Simulation summary

TiGeSi2O8 (Immm, no. 71), +0.8% (001) biaxial strain by r2SCAN+D3(BJ) => static k value 20.2
argutite (GeO2), under +3% shear between [001] and [100] by HLE17 => calculated minimum vertical band gap 1.908 eV [observed: unstrained GeO2 (rutile, P42/mnm): band gap 4.68 eV (10 K, optical absorption)]
NbWIrCu (Pmm2) by DFT (r2SCAN) => electronic DOS in a window of about ±0.2 eV centered on the Fermi energy 0.589 states/eV per atom, Fermi velocity averaged over the Fermi surface 4.487 10⁵ m/s, intraband plasma frequency ωp (isotropic average) 5.143 eV, (ρλ)_avg over directions 10.07 10⁻¹⁶ Ω m²
zinc-blende BP (F-43m, no. 216), uniaxial [110] strain of -1% by hybrid DFT (HSE06) => calculated minimum vertical band gap 4.217 eV, ΔE vs. the undeformed cell 1.569 meV atom⁻¹, uniaxial stress (tension positive) -4.189 GPa [observed: BP (F-43m): smallest direct gap 4.25 eV (film, photo- and electroreflectance)]
ε-FeSi (P213), +3% biaxial strain in the (001) plane by DFT (r2SCAN) (remark: without LO-TO splitting) => highest-frequency Γ mode without LO–TO splitting 470 cm-1 [observed: unstrained FeSi (cubic B20, P213): highest zone-centre phonon 454 cm⁻¹ (single crystal, 4 K, far-infrared reflectivity)]
Ba2CrNbS5O (I4mm, no. 107) by DFT (LDA) (remark: not the ground state) => electronic DOS in a window of about ±0.4 eV centered on the Fermi energy 0.345 states/eV per atom, spin polarization P close to the Fermi level 40.25 %, largest atomic spin magnetic moment 2.775 Bohr magnetons
AgAlF6 (silver aluminum fluoride) (R-3, no. 148) by DFT (r2SCAN) (remark: doubtful: a missing or small moment may come from starting with too little spin, or none) => electronic DOS in a window of about ±0.2 eV centered on the Fermi energy 1.314 states/eV per atom
intermetallic Pd2Au (C2/c, no. 15) by PET-OMAD-S (machine-learned potential) => volume 15.4 Å^3/atom
LaTaO4 (lanthanum tantalum oxide) (P2/c, no. 13) by DFT (r2SCAN) => a 5.320 Å, b-axis length 5.721 Å, unit-cell parameter c 5.480 Å, density 7.694 g cm⁻³, mean distance to the closest neighbouring atom 2.003 Å, conventional unit-cell parameter β 96.62 degrees
Hf2Nb2Zn (I4/mmm) by PET-OMat-S (machine-learned potential) => bulk modulus K 123 GPa
BaPdO3 (barium palladium oxide) (P63/mmc, no. 194) by DFT-PBEsol (remark: doubtful: the cell is unstable against strain in DFT) => single-crystal elastic constant C11 146.1 GPa, single-crystal elastic constant C12 57.22 GPa, single-crystal elastic constant C13 37.76 GPa, single-crystal elastic constant C33 209.6 GPa, single-crystal elastic constant C44 -16.83 GPa
Pb3HgS2Te2 (P3m1, no. 156) by DFT (LDA) => calculated electronic band gap 0.00 eV
Hg2Be3S5 (mercury beryllium sulfide) (R3m, no. 160) by DFT-PBEsol => volume 18.1 Å^3/atom
Ca3Bi2 (R-3) by DFT (r2SCAN) (remark: without LO-TO splitting) => highest-frequency Γ mode without LO–TO splitting 210 cm-1
BaZnO2 (barium zinc oxide) (Cmcm, no. 63), +2% (010) biaxial strain by AM05 => calculated minimum vertical band gap 2.230 eV
intermetallic Y3Fe2Cd (P4/mmm, no. 123) by DFT (r2SCAN) (remark: doubtful: it relaxed to a cell whose proportions differ from the given one's by over 8%) => single-crystal elastic constant C13 40.19 GPa, single-crystal elastic constant C33 97.81 GPa, single-crystal elastic constant C44 34.38 GPa, largest atomic spin magnetic moment 2.799 Bohr magnetons, Poisson's ratio (Voigt–Reuss–Hill average) 0.278, aggregate compressional wave velocity VP 4.149 km/s
Zn3BN3 (P4/mmm, no. 123) by hybrid DFT (HSE06) => single-crystal elastic constant C11 295.8 GPa, single-crystal elastic constant C12 63.38 GPa, single-crystal elastic constant C13 80.48 GPa, single-crystal elastic constant C33 314.2 GPa, single-crystal elastic constant C44 24.19 GPa
intermetallic ZnZr3 (Cmcm, no. 63), with the lattice vectors of MgZr3 by DFT-PBEsol => electronic DOS in a window of about ±0.2 eV centered on the Fermi energy 1.324 states/eV per atom
Sr2AgSb (strontium silver antimonide) (R-3m, no. 166) by DFT-PBEsol => single-crystal elastic constant C11 71.32 GPa, single-crystal elastic constant C12 21.26 GPa, single-crystal elastic constant C13 22.70 GPa, single-crystal elastic constant C33 69.55 GPa, single-crystal elastic constant C44 26.51 GPa
CoPS (Pmn21, no. 31), uniaxial [100] strain of +1% by MS-PBEl => calculated minimum vertical band gap 1.404 eV
intermetallic Nb2TiNi (P4mm, no. 99) by DFT (r2SCAN) => formation energy from the elements -0.09 eV atom⁻¹
MgAg2TiSe4 (magnesium silver titanium selenide) (I-4, no. 82), under +1.5% shear between [110] and [001] by TASK => calculated minimum vertical band gap 1.969 eV
CdTiTeO6 (P312, no. 149) by r2SCAN+D3(BJ) (remark: doubtful) => hole effective mass mh* harmonically averaged over directions 1.891 m_e
Zr3N4 (zirconium nitride) (C2/m, no. 12) by DFT-PBEsol => highest Γ-point phonon frequency of the simulation cell 726.4 cm-1